| formula | space group | system | functional | remark | result | measured |
|---|---|---|---|---|---|---|
| hexagonal CsBrF2 | P63/mmc, hexagonal | - | DFT (LDA) | - | static relative permittivity 5.4 | - |
| trigonal NaRhTe2 | P-3m1, trigonal | - | PET-MAD-S 1.6 (machine-learned potential) | - | lowest zone-centre optic mode frequency (negative when imaginary) 111.7 cm-1; average κL at 300 K 4.920 W/m·K; phonon thermal conductivity κph in the plane normal to c at 300 K 6.690 W/m·K; lattice thermal conductivity κL along c at 300 K 1.380 W/m·K; lattice thermal conductivity (κxx + κyy + κzz)/3 at 300 K with one isotope per element 4.997 W/m·K | - |
| rhombohedral LaRhSi2 | R-3m, rhombohedral | - | vdW-DF3-opt1 | - | mean density of states in a window of roughly ±0.2 eV centred on EF 0.422 states/eV per atom; average band velocity magnitude at EF 4.438 10⁵ m/s | - |
| YSi2 | P6/mmm | - | DFT-r2SCAN | - | atomic volume 19.1 Å3/atom | volume 17.71 Å³/atom (diffraction) |
| monoclinic CdMgZnSSe2 | Cc, monoclinic | - | PET-MAD-S 1.6+D3(BJ) (machine-learned potential) | - | bulk elastic modulus 58 GPa | - |
| tetragonal Pd2Si | I4/mmm, tetragonal | - | DFT-r2SCAN | - | polycrystalline shear wave velocity 2.369 km s⁻¹; θD from the mean sound velocity 329.2 K | Pd2Si (P-62m): Debye temperature 337 K (calorimetric, low-temperature specific heat) |
| hexagonal WVS2Se2 | P-6m2, hexagonal | - | rVV10 | - | bulk elastic modulus 51 GPa | - |
| trigonal ordered MgS0.5Te0.5 | P3m1, trigonal | under biaxial strain of +0.75% in the (0001) plane | DFT-r2SCAN | - | atomic volume 28.0 Å3/atom | - |
| orthorhombic Pt3Au6ZnHg2 | Cmm2, orthorhombic | under biaxial strain of +2% in the (100) plane | DFT-PBEsol | - | calculated electronic band gap 0.00 eV | - |
| orthorhombic Nb | Fddd, orthorhombic | under biaxial strain of -0.75% in the (010) plane | DFT-HSE06 | - | lowest zone-centre optic mode frequency (negative when imaginary) -37.71 cm-1 | - |
| monoclinic Ba2ZnO3 | C2/c, monoclinic | - | DFT (LDA) | doubtful: it includes the strain energy of another functional's geometry | ΔEf -2.52 eV atom⁻¹ | - |
| AgTaNbMo3 | Cmm2 | - | DFT-PBEsol | - | polycrystalline longitudinal sound velocity 4.931 km s⁻¹; polycrystalline shear wave velocity 2.035 km s⁻¹; θD from the mean sound velocity 270.9 K | - |
| monoclinic ordered In0.5Al0.5P0.25As0.75 | Cm, monoclinic | - | r²SCAN+D3(BJ)+SOC | - | atomic volume 24.5 Å3/atom | - |
| orthorhombic ordered ScP0.25As0.75 | Cmmm, orthorhombic | +3% axial strain along [010] at fixed cross-section | optB88-vdW | - | mean density of states in a window of roughly ±0.2 eV centred on EF 0.127 states/eV per atom | - |
| tetragonal Pt5Ni | P4/mmm, tetragonal | - | PET-OMat-S (machine-learned potential) | without LO-TO splitting | top zone-centre optical mode 235 cm-1 | - |
| monoclinic ordered Na0.5Rb0.5BiTe2 | C2, monoclinic | - | r²SCAN+D3(BJ)-ATM | - | calculated lowest direct bandgap 1.326 eV | - |
| Sr3CaTa2O9 | P-3m1 | - | r²SCAN+D3(BJ) | - | average ε∞ 3.978; orientationally averaged refractive index in the long-wavelength limit 1.995; refractive index difference ne − no -0.038 | - |
| tetragonal CaRhZn5 | P4/mmm, tetragonal | - | PBEsol+DMFT | - | maximum PM-phase persistent d-shell moment 0.028 μ_B; maximum equal-time d-shell moment 0.925 μ_B; quasiparticle mass enhancement 1.016 | - |
| cubic FeCo2Ga | Fm-3m, cubic | +2.4% biaxial strain parallel to (001), zero out-of-plane strain | rSCAN | - | total magnetic moment per atom 1.33 μ_B/atom | unstrained FeCo2Ga (Fm-3m): saturation moment per atom 1.292 μB |
| monoclinic BaMgPdZn | Cm, monoclinic | - | DFT-HSE06 | - | mean density of states in a window of roughly ±0.4 eV centred on EF 0.469 states/eV per atom | - |
| orthorhombic ordered BaPdTe0.75Se0.25 | Imm2, orthorhombic | under biaxial strain of +2% in the (010) plane | DFT-r2SCAN | - | atomic volume 29.2 Å3/atom | - |
| Mg4CdZnO6 | P-3m1 | - | DFT-PBEsol | without LO-TO splitting | top zone-centre optical mode 643 cm-1 | - |
| Sr2WO5 | C2/c | - | DFT-r2SCAN | - | electron effective mass m* 0.92 m_0 | - |
| TiPtSSe3 | Pm | - | HSE06+D3(BJ) | - | calculated lowest direct bandgap 0.743 eV | - |